1. monoclinic NiPtV in No. 15, +1.2% equibiaxial strain in (001): DFT-PBEsol unit-cell edge length a 4.563 Å, unit cell dimension b 7.974 Å, c-axis length 4.530 Å, calculated density 13.12 g/cm³, mean NN distance 2.590 Å, shortest Pt–X distance (X in the first shell) 2.591 Å
2. trigonal W$_4$S$_5$Se$_3$ in No. 156, -2% equibiaxial strain in (0001): GFN1-xTB (tight binding) average electron effective mass 0.70 m0
3. cubic Mn$_2$CrHf$_3$ in No. 227: DFT-PBE calculated k-mesh bandgap (can be wider than the actual bandgap, values under 0.1 eV given as 0) 0.00 eV
4. hexagonal zinc selenide: DFT-PBEsol (remark: doubtful) c$_{44}$ 23.30 GPa, VRH Poisson's ratio 0.321, polycrystalline longitudinal elastic wave velocity v$_l$ 4.442 km/s, speed of sound (shear waves, polycrystal) 2.283 km/s, Θ$_D$ (elastic) 270.3 K [experimental value: ZnSe (F-43m): longitudinal speed of sound 4.27 km/s (298 K), transverse speed of sound 2.46 km/s, Debye temperature 278.5 K (from elastic constants, ultrasonic elastic constants at low temperature); ZnSe (sphalerite, F-43m): Poisson's ratio 0.28 (CVD material)]
5. tetragonal Ti$_2$ZrPb$_3$O$_9$ in No. 99: SevenNet-0 (machine-learned potential) ΔE$_f$ -2.38 eV/atom
6. fcc titanium: DFT-PBEsol c$_{44}$ 59.52 GPa, VRH Poisson's ratio 0.352, polycrystalline longitudinal elastic wave velocity v$_l$ 5.868 km/s, speed of sound (shear waves, polycrystal) 2.803 km/s, Θ$_D$ (elastic) 367.4 K [experimental value: Ti (P63/mmc): Poisson's ratio 0.34 (>99% purity), longitudinal speed of sound 6.05 km/s (iodide titanium crystal bar), transverse speed of sound 3.11 km/s (polycrystal, 293 K); Ti (phase not stated): Debye temperature 420 K (mostly from low-temperature calorimetry)]
7. monoclinic Mo$_4$S$_4$SeTe$_3$ in No. 8, +1.6% equibiaxial strain in (100): PBE+D3(BJ) strain energy E$_s$ 6.603 meV atom⁻¹, average of the two in-plane principal stresses (tension taken as positive) 3.318 GPa
8. InS, sheet, on the lattice of InSe: DFT (LDA) (remark: without LO-TO splitting) top zone-centre optical mode 272 1/cm
9. rhombohedral NiRuGe$_4$ in No. 166, uniaxial [11$\bar{2}$0] strain of +1%: PET-MAD-S 1.6 (machine-learned potential) volume 16.0 Å^3/atom
10. trigonal Bi$_2$Ca$_2$Se$_5$ in No. 164: r²SCAN+rVV10 average electron effective mass 0.24 m0
11. tetragonal Sn$_2$CuSbF$_8$ in No. 99: DFT (LDA) volume 13.8 Å^3/atom
12. rhombohedral GaScN$_2$ in No. 166: DFT (LDA) volume 10.1 Å^3/atom
13. face-centered cubic platinum, at p = 10 GPa: GFN1-xTB (tight binding) volume 16.5 Å^3/atom [experimental value: Pt (Fm-3m) at ambient pressure: volume 15.08 Å³/atom (diffraction)]
14. CsAsF6 in R-3: RPBE volume 20.7 Å^3/atom
15. tetragonal GeSn$_2$N$_4$ in No. 122, at p = 8 GPa: DFT (LDA) volume 12.0 Å^3/atom
16. orthorhombic BiSnCu$_3$Ag$_3$ in No. 25: DFT-PBEsol volume 17.1 Å^3/atom